Simulation summary

monoclinic Al1 As1 In7 P7 in Pm, (001) in-plane biaxial strain of +1.5% / MACE-MPA-0 (machine-learned potential) / strain energy per atom: 4.921 meV per atom / average in-plane normal stress (+ tensile, − compressive): 1.971 GPa
Li2PdO2 in Immm, +2% biaxial strain in the (100) plane / RPBE / computed VBM–CBM gap: 1.00 eV
rhombohedral Ba1 Mg1 S2 in R-3m / DFT-PBE / CBM effective mass: 0.46 mₑ
bcc tantalum metal / DFT-PBE / bulk modulus K: 194 GPa [expt.: bulk modulus 196.3 GPa (bcc, polycrystal, 298 K)]
monoclinic Ge1 Si1 in Cm / DFT-PBEsol / Hill shear modulus: 55.82 GPa / E_VRH: 136.4 GPa
orthorhombic Cu1 Fe2 Ni5 in Pmmm, (001) in-plane biaxial strain of +0.5% / MACE-MPA-0 (machine-learned potential) / strain energy per atom: 0.456 meV per atom / average in-plane normal stress (+ tensile, − compressive): 1.269 GPa
molybdenum(IV) sulfide, sheet, constrained to the MoSe2 lattice / DFT-PBEsol / avg. NN distance rNN: 2.423 Å / thickness between the outermost atoms: 3.037 Å / S-site bond length averaged over the 3 nearest neighbours: 2.423 Å
tetragonal Al1 Cu2 Ga1 Se4 in I-4 / DFT-PBE / CBM effective mass: 0.07 mₑ
nickel thiophosphate, sheet / PET-OMAD-S (machine-learned potential) / lowest q = 0 optical phonon frequency ν_opt (minus sign if imaginary): 71.37 cm-1
trigonal Al2 C4 Mo3 Ti3 in P-3m1, at 12 GPa / DFT-r2SCAN / cell volume per atom: 11.9 Å³/atom
monoclinic Ag1 La1 Se1 Te1 in P21/c, constrained to the LaAgSTe lattice / DFT-PBE / computed VBM–CBM gap: 0.64 eV
Mg3In2GeO8 in Cm / DFT (LDA) / CBM effective mass: 0.26 mₑ
W4S3Se5 in Pm / r2SCANh / computed Eg^dir: 1.809 eV
orthorhombic C1 Ni1 Pt1 in Fdd2 / DFT-PBE / E_f: 0.44 eV per atom
monoclinic cuprous aluminum chloride in P2/m, under uniaxial strain of +1.2% in the [100] direction / DFT-r2SCAN / CBM effective mass: 0.49 mₑ
Au1 H1 O2, sheet, uniaxial strain of -0.75% parallel to the shortest primitive vector / DFT (LDA) / computed VBM–CBM gap: 1.30 eV
tetragonal C2 Ge1 Pb1 in P-4m2 / optB88-vdW / cell volume per atom: 15.3 Å³/atom
Cd in P6/mmm / PBE+D3 / cell volume per atom: 22.3 Å³/atom [expt.: Cd (P63/mmc): volume 21.59 Å³/atom (diffraction)]
rhombohedral Cd1 I1 N1 Zn1 in R3m / DFT-r2SCAN / E_f: 0.11 eV per atom
monoclinic Co1 Pd1 Si2 in P21 / DFT-PBEsol / lattice parameter a: 4.590 Å / cell parameter along the b axis: 4.612 Å / unit cell dimension c: 4.604 Å / density ρ: 7.551 g cm⁻³ / avg. NN distance rNN: 2.379 Å / cell angle beta (conventional cell): 91.80 deg
barium monoferrite (BaFe2S4) in I4/m / DFT-r2SCAN / lattice parameter a: 7.740 Å / unit cell dimension c: 5.341 Å / density ρ: 3.915 g cm⁻³ / avg. NN distance rNN: 2.373 Å / minimum distance from Ba to its nearest neighbors: 3.309 Å / longest Ba bond length in the first coordination shell: 4.094 Å [expt.: a = 7.678, c = 5.292 Å (β)]
cubic perovskite barium titanium oxide, (001) in-plane biaxial strain of +2% / rigid-ion Morse (force field) / strain energy per atom: 6.257 meV per atom / average in-plane normal stress (+ tensile, − compressive): 3.804 GPa
rhombohedral Mg1 Mn4 S6 in R-3, (0001) in-plane biaxial strain of -3.6% / DFT-PBEsol / lattice parameter a: 5.671 Å / unit cell dimension c: 17.04 Å / density ρ: 4.582 g cm⁻³ / avg. NN distance rNN: 2.329 Å / minimum distance from S to its nearest neighbors: 2.313 Å / longest S bond length in the first coordination shell: 2.453 Å
BaCl2 in Pnma, on the lattice of BaBr2 / DFT-r2SCAN / lowest q = 0 optical phonon frequency ν_opt (minus sign if imaginary): 22.99 cm-1 / average high-frequency dielectric constant: 2.760 / orientationally averaged refractive index in the long-wavelength limit: 1.661 [expt.: unstrained BaCl2 (α, Pnma): refractive index 1.736]